DFT results

cubic Fr₂NiF₆ in Fm3̄m, cubic, neutral interstitial hydrogen, calculated in a cell of 36 atoms; rMS-RPBEl; theoretical widest gap near the Fermi level 1.737 eV; theoretical gap between filled and empty levels 1.737 eV
trigonal GaAl₃N₂As₂ in P3m1, trigonal, neutral arsenic monovacancy (next to 4 Al), 32-atom supercell, referenced to the pure elements; DFT (PBEsol); formation energy 1.6 eV
orthorhombic zinc telluride in Pmmn, orthorhombic; BEEF-vdW; volume 33 Å³ per atom [experiment: ZnTe (F-43m): volume = 28.22 Å³/atom (diffraction)]
hexagonal Sc₅Si₃ in P6₃/mcm, hexagonal, substitutional calcium on the scandium site (8-fold site), 1-in-30 replacement; r2SCAN meta-GGA; lattice constant a 7.906 Å; lattice constant c 5.870 Å; mean distance from the doped site to its 8 nearest neighbours 2.935 Å; change in volume per atom 1.103 %
tetragonal PdAuAgCu in P4mm, tetragonal; PET-MAD-S 1.6 (machine-learned potential); elastic constant C44 53.18 GPa; Poisson's ratio (Hill average) 0.375; longitudinal speed of sound in a polycrystal 3.620 km/s; transverse speed of sound in a polycrystal 1.620 km/s; elastic Debye temperature 218.7 K
tetragonal FePtCu₂ in I4̄m2, tetragonal, neutral antisite iron on the copper sublattice (site 1 of 2), 32-atom supercell, referenced to the pure elements; r2SCAN meta-GGA; formation energy 0.2 eV
monoclinic IrInO₄ in P2/c, monoclinic; DFT (PBEsol); volume 12 Å³ per atom
CrRhPt4 in Cm; DFT (PBEsol); net magnetic moment 0.2 μB per atom
monoclinic Si₂SSe₃ in C2/m, monoclinic; r2SCAN meta-GGA (remark: doubtful: it includes the strain energy of another functional's geometry); formation energy -0.6 eV per atom
K2NaCuF6 in Fm-3m; r2SCAN meta-GGA; theoretical widest gap near the Fermi level 5.184 eV; theoretical gap between filled and empty levels 1.910 eV
monoclinic IrGeSe(001) surface in P2₁, monoclinic, thickness t = 14.2 Å; HSE12s; theoretical band gap 0.0 eV
orthorhombic CdZnS₂ in Pmm2, orthorhombic, neutral interstitial oxygen, calculated in a cell of 24 atoms; r2SCAN meta-GGA; theoretical widest gap near the Fermi level 1.667 eV; theoretical gap between filled and empty levels 1.667 eV